orthorhombic Nb1 Ta1 W2 (Pmmm), biaxially strained by +1.5% in the (001) plane / SG4 / atomic volume: 17 Å3/atom
trigonal Mo2 Se1 Te7 W2 (P3m1), under uniaxial strain of +2% in the [1-100] direction / rev-vdW-DF2 / atomic volume: 25 Å3/atom
PtNi3Si2 (P-6m2) / PBEsol / atomic volume: 12 Å3/atom
rhombohedral Fe1 Nb1 O3 (R-3) / PBEsol / atomic volume: 11 Å3/atom
tetragonal Ba2 F6 Ni1 (I4/mmm) / PBEsol / atomic volume: 15 Å3/atom
CoNi3Al4 (Pmmm), +1% biaxial strain in the (100) plane / r2SCAN / atomic volume: 12 Å3/atom
GaAl2Sb3 (P3m1), P3m1 order with 33% unlike pairs / r2SCAN / atomic volume: 29 Å3/atom
rhombohedral Mg1 Mn6 Se5 Te2 (R3m) / PBEsol / atomic volume: 26 Å3/atom
Pt2NiPdS8 (P-1) / r²SCAN+rVV10 / atomic volume: 18 Å3/atom
Ni2GeS4 (Fd-3m), +1.5% biaxial strain in the (001) plane / PET-OMat-S (machine-learned potential) / atomic volume: 17 Å3/atom
X2 phase Y2SiO5, biaxially strained by +0.5% in the (010) plane / PBEsol / atomic volume: 13 Å3/atom; vs expt.: unstrained Y2SiO5 (C2/c): volume = 13.83 Å³/atom (diffraction)
orthorhombic Cd3 Mg2 S3 Se2 (Imm2), under uniaxial strain of -1% in the [001] direction / PBEsol / atomic volume: 25 Å3/atom
monoclinic C1 K1 N5 O2 (Cc), biaxially strained by -1% in the (001) plane / PET-MAD-S 1.6 (machine-learned potential) / atomic volume: 14 Å3/atom
hexagonal Co1 Hf6 Se2 (P-62m), under uniaxial strain of +0.8% in the [1-100] direction / PBEsol / atomic volume: 18 Å3/atom
orthorhombic Al1 Hf2 O5 (Cmcm) / r2SCAN / atomic volume: 12 Å3/atom
rhombohedral K1 Sc1 Se1 Te1 (R3m) / HSE06 / atomic volume: 29 Å3/atom
Nb2MoWPt2Al10 (Fmm2), at 2.5 GPa / PBEsol / atomic volume: 15 Å3/atom
LaSiO (R-3m) / r2SCAN / atomic volume: 20 Å3/atom
monoclinic Ag4 Cu3 Ir1 (C2/m) / r2SCAN / atomic volume: 15 Å3/atom
trigonal Hg1 Se1 Si1 (P3m1), P = 3 GPa / r2SCAN / atomic volume: 21 Å3/atom
tetragonal F2 O1 Ti1 (P4/mmm) / r2SCAN / atomic volume: 14 Å3/atom
tetragonal Ga1 Ni1 Se2 (P-4m2) / mBEEF / atomic volume: 21 Å3/atom
zircon-type ScPO4, under uniaxial strain of +2.4% in the [100] direction / MACE-MPA-0 (machine-learned potential) / atomic volume: 11 Å3/atom; vs expt.: unstrained ScPO4 (I41/amd): volume = 10.50 Å³/atom (diffraction)
A15 V3Pt, under uniaxial strain of -2% in the [111] direction / MEAM (force field) / atomic volume: 14 Å3/atom; vs expt.: unstrained V3Pt (Pm-3n): volume = 13.89 Å³/atom (diffraction)
orthorhombic Au2 Y1 Zn5 (Immm), biaxially strained by -0.75% in the (001) plane / PET-OMAD-S (machine-learned potential) / atomic volume: 17 Å3/atom
HfSnO4 (Pm) / HSE06 / atomic volume: 12 Å3/atom
NbVBr6 (P-31m) / r²SCAN+D3(BJ) / atomic volume: 29 Å3/atom
orthorhombic Ge1 Hf1 Pt1 (Pnma) / PBEsol / atomic volume: 17 Å3/atom
InGaAl8As4P6 (Pm), -1.5% biaxial strain in the (001) plane / PBEsol / atomic volume: 21 Å3/atom
tetragonal Al4 Mn3 Pd1 Y2 (P-4m2) / HSE06 / atomic volume: 20 Å3/atom
trigonal Ga1 In2 S1 Se2 (P3m1) / HSE06+D3 / atomic volume: 27 Å3/atom
A15 Mo3Pt (Pm-3n), -2% biaxial strain in the (001) plane / MEAM (force field) / atomic volume: 14 Å3/atom; vs expt.: unstrained Mo3Pt (Pm-3n): volume = 15.50 Å³/atom (diffraction)